DFT results

AgInSn (P3m1); SevenNet-l3i5 (machine-learned potential) (remark: doubtful: it relaxed to a cell whose proportions differ from the given one's by over 8%); energy of formation 0.02 eV per atom
PdIrCo4Pt2 (P2/m); r2SCAN (remark: doubtful: it includes the strain energy of another functional's geometry); energy of formation 0.00 eV per atom
CaCu5-type LaCo5; PBEsol; energy of formation 0.01 eV per atom
WReS2Se2 (P-6m2); PET-OMat-S (machine-learned potential) (remark: doubtful: it includes the strain energy of another functional's geometry); energy of formation -0.39 eV per atom
Ba3CoRuO6 (C2/c); PBE+U; energy of formation -2.34 eV per atom
Ho2FeGa8 (P4/mmm); PBE; energy of formation -0.44 eV per atom
TiAl (R-3m); r2SCAN; energy of formation -0.20 eV per atom [observed: TiAl (δ): formation enthalpy = -73.9 kJ/mol]
Sr3Cr2InO8 (Pmm2); PBE+U; energy of formation -2.58 eV per atom
GeBiSbS4 (I-4m2); MACE-MPA-0 (machine-learned potential); energy of formation -0.17 eV per atom
Cu2ZnSnS4 (Pmn21); MACE-MPA-0 (machine-learned potential); energy of formation -0.46 eV per atom [observed: Cu2ZnSnS4 (I-4): formation enthalpy = -468 kJ/mol (at 298 K, by reaction calorimetry from simple sulphides)]
Sc2YAl2N5 (R-3m); r2SCAN (remark: doubtful: it includes the strain energy of another functional's geometry); energy of formation -1.73 eV per atom
Ni8CAs (P4/mmm); MACE-MPA-0 (machine-learned potential); energy of formation 0.57 eV per atom
CdCr2Al2O7 (C2/c); PBE+U; energy of formation -2.51 eV per atom
RbV4O10 (C2/m); PBE+U; energy of formation -2.36 eV per atom
TaCu2 (Fd-3m); PBEsol (remark: doubtful: it includes the strain energy of another functional's geometry); energy of formation 0.15 eV per atom
AgTi3Se6 (P-3m1); r2SCAN+rVV10 (remark: doubtful: it includes the strain energy of another functional's geometry); energy of formation -1.11 eV per atom
Rb5AgTe3 (P-62m); PET-OMat-S (machine-learned potential); energy of formation -0.80 eV per atom
TaNbN (P4/nmm); SevenNet-0 (machine-learned potential); energy of formation -0.74 eV per atom
LuGaSn (Imma); revPBE+D3(BJ) (remark: doubtful: it includes the strain energy of another functional's geometry); energy of formation -0.41 eV per atom
Li2BiSbO6 (P4/m); PBEsol; energy of formation -1.36 eV per atom
Eu2Cu2Cd (P4/mbm); PBE+U; energy of formation -0.17 eV per atom
SnMo2ReS8 (P-6m2); PET-OMat-S (machine-learned potential) (remark: doubtful: it includes the strain energy of another functional's geometry); energy of formation -0.44 eV per atom
ZnSn5O6 (P4mm); r2SCAN+D3(BJ); energy of formation -1.38 eV per atom
ZnSiN2 (P-6m2); PBE; energy of formation 0.08 eV per atom